{"formula": "tetragonal As5Sc4Ti(100) surface", "sg": "I4/m, no. 87", "case": "8.4-Å-thick slab", "xc": "PET-OMat-S (machine-learned potential)", "E_surf [J/m2]": 0.93}
{"formula": "monoclinic S3SeZr5", "sg": "Cm, no. 8", "xc": "MACE-MPA-0 (machine-learned potential)", "average volume per atom [Å³ per atom]": 20.9}
{"formula": "cubic O12Sr4TaTi3", "sg": "Im-3m, no. 229", "case": "neutral Ti vacancy, periodic cell with 40 atoms", "xc": "HISS", "near-Fermi-level density of states (DOS, window half-width ≈ 0.4 eV) [states/eV per atom]": 0.255}
{"formula": "trigonal BaP2Pt2Y", "sg": "P-3m1, no. 164", "case": "neutral native P interstitial, periodic cell with 24 atoms", "xc": "HSE06", "near-Fermi-level density of states (DOS, window half-width ≈ 0.4 eV) [states/eV per atom]": 0.262}
{"formula": "rhombohedral Cl6In2KY", "sg": "R3, no. 146", "xc": "PBEsol", "lattice parameter a [Å]": 7.650, "unit-cell edge length c [Å]": 18.98}
{"formula": "tetragonal Au2InZn2", "sg": "I4/mmm, no. 139", "xc": "HSE06", "near-Fermi-level density of states (DOS, window half-width ≈ 0.4 eV) [states/eV per atom]": 0.278}
{"formula": "Sc3CuO", "sg": "Cmcm", "xc": "HSE06", "near-Fermi-level density of states (DOS, window half-width ≈ 0.4 eV) [states/eV per atom]": 0.592}
{"formula": "W2SeTe3", "sg": "P21/m", "case": "sheet, 1 layer", "xc": "HSE06", "computed energy band gap [eV]": 1.57}
{"formula": "RbHgSbSe3", "sg": "P21/c", "case": "In substituting for Hg, 1 in 4", "xc": "SCAN", "remark": "doubtful: the k-mesh, or the interpolation on it, may be too coarse", "computed largest Eg near the Fermi energy [eV]": 0.786, "measured": "undoped RbHgSbSe3 (P21/c): optical gap 1.7 eV (roughly, at an unstated temperature, by diffuse reflectance)"}
{"formula": "hexagonal Ba3NaO9Ru2", "sg": "P63/mmc, no. 194", "case": "Ir incorporated on the Ru sublattice, 1/4 substitution", "xc": "r²SCAN", "remark": "not the ground state; doubtful", "energy of substitution [eV]": 0.75}
{"formula": "orthorhombic La2OSe2(100) surface", "sg": "Cmc21, no. 36", "case": "6.2-Å-thick slab", "xc": "HISS+SOC", "valence band maximum below the vacuum level [eV]": 4.98}
{"formula": "MgHfZn2", "sg": "Fm-3m", "case": "(110) surface, 4.6 Å film", "xc": "PET-OMat-S (machine-learned potential)", "E_surf [J/m2]": 0.98}
{"formula": "monoclinic CrF5K2O", "sg": "C2/c, no. 15", "case": "neutral K vacancy, 36-atom supercell, referenced to the pure elements", "xc": "r2SCAN+rVV10", "remark": "doubtful: it includes the strain energy of another functional's geometry", "defect formation enthalpy ΔHf [eV]": 6.19}
{"formula": "hexagonal Ga4LaPt6", "sg": "P-6m2, no. 187", "case": "Li incorporated on the Ga sublattice (9-fold site), 1/12 substitution", "xc": "PBEsol", "near-Fermi-level density of states (DOS, window half-width ≈ 0.4 eV) [states/eV per atom]": 0.394}
{"formula": "L12 InPt3", "case": "Nb incorporated on the In sublattice, 1/8 substitution", "xc": "WC", "near-Fermi-level density of states (DOS, window half-width ≈ 0.4 eV) [states/eV per atom]": 0.619}
{"formula": "rhombohedral AgSbSn2(11-20) surface", "sg": "R-3m, no. 166", "case": "6.3-Å-thick slab", "xc": "HSE06", "remark": "doubtful", "near-Fermi-level density of states (DOS, window half-width ≈ 0.2 eV) [states/eV per atom]": 0.439}
{"formula": "monoclinic F4H4O2RbV", "sg": "C2/c, no. 15", "case": "neutral H vacancy (site 1 of 2), 24-atom supercell, referenced to the pure elements", "xc": "MS-PBEl", "remark": "doubtful: it includes the strain energy of another functional's geometry", "defect formation enthalpy ΔHf [eV]": 0.98}
{"formula": "orthorhombic Pt3Sn2", "sg": "Cmcm, no. 63", "xc": "HSE06", "near-Fermi-level density of states (DOS, window half-width ≈ 0.4 eV) [states/eV per atom]": 0.310}
{"formula": "monoclinic Pb4S5Sn(110) surface", "sg": "C2/m, no. 12", "case": "7.8-Å-thick slab", "xc": "PBEsol", "computed energy band gap [eV]": 1.04, "measured": "bulk Pb0.8Sn0.2S (alloy, Pnma): band gap 1.22 eV (295 K, diffuse reflectance)"}
{"formula": "monoclinic CrRu2(100) surface", "sg": "C2/m, no. 12", "case": "9.3-Å-thick slab", "xc": "r²SCAN", "electron work function [eV]": 4.39}
{"formula": "monoclinic K2SeSnTe", "sg": "P21/m, no. 11", "xc": "PBEsol", "directionally averaged hole effective mass (harmonic mean) [m0]": 0.376}
{"formula": "hexagonal Ge7Ni12Pt2", "sg": "P-6, no. 174", "case": "Ga incorporated on the Ge sublattice (site 1 of 3), 1/14 substitution", "xc": "r2SCAN+SOC", "near-Fermi-level density of states (DOS, window half-width ≈ 0.4 eV) [states/eV per atom]": 0.504}
{"formula": "InAlBP3", "sg": "P3m1", "xc": "PBEsol", "average volume per atom [Å³ per atom]": 18.9}
{"formula": "monoclinic ordered Zr0.5Ti0.5TeSe", "sg": "P2/m, no. 10", "xc": "r2SCAN+D3(BJ)", "near-Fermi-level density of states (DOS, window half-width ≈ 0.4 eV) [states/eV per atom]": 0.337}
{"formula": "orthorhombic NZr4(110) surface", "sg": "Cmce, no. 64", "case": "5.6-Å-thick slab", "xc": "HSE06", "near-Fermi-level density of states (DOS, window half-width ≈ 0.2 eV) [states/eV per atom]": 0.828}
{"formula": "monoclinic CsH3Li2O3", "sg": "P21/m, no. 11", "case": "P incorporated on the O sublattice (site 2 of 3), doped with 8.33% phosphorus", "xc": "HSE06", "computed largest Eg near the Fermi energy [eV]": 1.765, "computed electronic gap between occupied and empty levels [eV]": 1.722, "net magnetic moment of the simulation cell (spin only) [μ_B]": 1, "largest local spin magnetic moment μ_spin [μ_B]": 0.114}
{"formula": "tetragonal AgB4Cu8Pd23", "sg": "P4mm, no. 99", "xc": "rev-vdW-DF2", "near-Fermi-level density of states (DOS, window half-width ≈ 0.4 eV) [states/eV per atom]": 0.599}
{"formula": "trigonal IrNaS2", "sg": "P-3m1, no. 164", "xc": "HSE06", "computed energy band gap [eV]": 2.22}
{"formula": "orthorhombic ordered Mg0.5Cd0.5S0.5Se0.5(010) surface", "sg": "Pmc21, no. 26", "case": "7.2-Å-thick slab", "xc": "PBEsol", "E_surf [J/m2]": 0.35}
{"formula": "trigonal ordered BeHg0.5Zn0.5Te2", "sg": "P3m1, no. 156", "xc": "PBEsol", "lowest optical phonon frequency at Γ (imaginary shown as negative) [cm⁻¹]": 21.72}
{"formula": "KNaPdS2", "sg": "Cmc21", "case": "neutral Na vacancy, 50-atom cell", "xc": "r²SCAN", "net magnetic moment of the simulation cell (spin only) [μ_B]": 0.991, "largest local spin magnetic moment μ_spin [μ_B]": 0.073}
{"formula": "corundum-type O3Ti2", "xc": "rSCAN", "near-Fermi-level density of states (DOS, window half-width ≈ 0.4 eV) [states/eV per atom]": 0.553}